Computed values

We ran LDA on cubic Cd3Nb2P4 (P-43m) and found that its density of states within about 0.2 eV of the Fermi level is 0.670 states/eV per atom.
We ran GGA-PBE on orthorhombic Cu6SbSn (Pmm2) (uniaxial [001] strain of +3%, laterally clamped) and found that its density of states within about 0.2 eV of the Fermi level is 0.235 states/eV per atom and its uniaxial stress, positive in tension is 3.337 GPa.
We ran GGA-PBEsol on Sc5Al2N7 (C2/m) and found that its energy of formation is -1.78 eV per atom.
We ran GGA-PBEsol on orthorhombic HfMgO6SrTi (Pmmm) and found that its calculated smallest direct gap is 2.111 eV.
We ran LDA on monoclinic Pd2Si4TiZr (Pm) ((100) in-plane biaxial strain of -1%) and found that its density of states within about 0.2 eV of the Fermi level is 0.317 states/eV per atom.
When monoclinic ordered Hf0.5Zr0.5O2 (Pc) (at 7.5 GPa) is calculated with GGA-PBEsol, the volume is 11.0 Å³ per atom.
In the lab, Cu2S4SnZn (I-4) shows a volume of 20.02 Å³/atom (293 K, diffraction). We ran r²SCAN on stannite Cu2S4SnZn and found that its volume is 19.8 Å³ per atom.
When monoclinic AlGaIn2OS5 (Cm) is calculated with MACE-MPA-0 (machine-learned potential), the volume is 19.6 Å³ per atom.
When rhombohedral GeMg2O6W (R3) is calculated with r²SCAN, the hole mass (harmonic mean over directions) is 1.664 m_e.
When trigonal C3Hf2Zr (P-3m1) is calculated with GGA-PBEsol, the energy of formation is -1.00 eV per atom.
We ran optB86b-vdW+U on hexagonal Gd2O3 (P-3m1) (-3% strain applied along the [1-100] axis) and found that its largest spin moment on one atom is 6.841 μB.
When tetragonal O4TaY (P-4m2) is calculated with r²SCAN (remark: doubtful), the hole mass (harmonic mean over directions) is 1.338 m_e.
When ScSnGeSbSe5 (P3m1) (-2% biaxial strain in the (0001) plane) is calculated with rVV10, the strain normal to the (0001) plane is 1.659 %.
When gamma-AlH3 (+2% strain applied along the [100] axis) is calculated with GGA-PBEsol (remark: without LO-TO splitting), the top optical phonon is 1965 cm⁻¹.
When rhombohedral HfO6Pb2Sn (R3m) is calculated with GGA-PBEsol, the volume is 13.9 Å³ per atom.
We ran SevenNet-0 (machine-learned potential) on a two-dimensional (2D) nanosheet of ordered MoTe1.5S0.5 (biaxially strained in plane by +2.4%) and found that its energy relative to the unstrained cell is 9.568 meV/atom and its mean in-plane stress, positive in tension is 1.597 N/m.
We ran LDA on tetragonal CoFe2Mn (P4/mmm) (remark: without LO-TO splitting) and found that its top optical phonon is 226 cm⁻¹.
When rhombohedral In2N7Sc5 (R-3m) is calculated with PW91, the hole mass (harmonic mean over directions) is 0.407 m_e.
As measured, CaO6Sr2W (P21/c) at ambient pressure has a volume of 13.84 Å³/atom (293 K, diffraction). We ran GGA-PBEsol on cubic double perovskite CaO6Sr2W (at 8 GPa) and found that its volume is 13.1 Å³ per atom.
When tetragonal C2GaInMn6 (P4/mmm) ((001) in-plane biaxial strain of -1.5%) is calculated with GGA-PBE, the net moment is 0.95 μB per atom.
We ran GGA-PBE on YSc2N3 (P-3m1) (-2.4% biaxial strain in the (0001) plane) and found that its lattice constant a is 3.211 Å, its lattice constant c is 8.140 Å, its density is 5.045 g/cm³, its mean distance to the nearest neighbour is 2.282 Å, its shortest distance from N to its first shell of neighbours is 2.264 Å and its longest distance from N to its first shell of neighbours is 2.364 Å.
When triclinic C2FeN2S2 (P-1) is calculated with optB88-vdW, the net moment is 0.00 μB per atom.
In the lab, unstrained Hg2GeSe4 (I-4) shows a volume of 25.87 Å³/atom (150 K, diffraction). When Hg2GeSe4 (I-4) (+0.5% biaxial strain in the (100) plane) is calculated with GGA-PBEsol, the volume is 26.2 Å³ per atom.
We ran r²SCAN on triclinic CuF8Na4Pd (P-1) and found that its lattice constant a is 3.289 Å, its lattice constant b is 5.743 Å, its lattice constant c is 9.310 Å, its density is 3.920 g/cm³, its mean distance to the nearest neighbour is 2.031 Å and its shortest distance from Na to its first shell of neighbours is 2.232 Å.
We ran r²SCAN on Ga6Sb5Bi (P-4m2) and found that its volume is 29.3 Å³ per atom.
When monoclinic SSeSn4Te2 (Pm) ((001) in-plane biaxial strain of +1.6%) is calculated with LDA, the volume is 27.5 Å³ per atom.
We ran PET-OMAD-S (machine-learned potential) on tetragonal Au2LaSi2 (I4/mmm) and found that its energy of formation is -0.71 eV per atom.
We ran GW (G0W0@PBE) on LiAgCl2 (P4/mmm) and found that its calculated smallest direct gap is 5.275 eV.
When orthorhombic LaO4Ta (Pmn21) is calculated with r²SCAN, the mean electron mass is 0.76 electron masses.
When a two-dimensional (2D) nanosheet of Ga4SSeTe2 (uniaxially strained by +1% along a shortest lattice vector) is calculated with GGA-PBE (remark: doubtful), the ionization potential is 5.58 eV.
When rhombohedral Li2NbO6Ta (R-3) ((0001) in-plane biaxial strain of +2%) is calculated with SevenNet-l3i5 (machine-learned potential), the volume is 11.3 Å³ per atom.
When GaScBN3 (P3m1) (on the lattice of GaAlBN3) is calculated with B3LYP, the calculated smallest direct gap is 4.614 eV.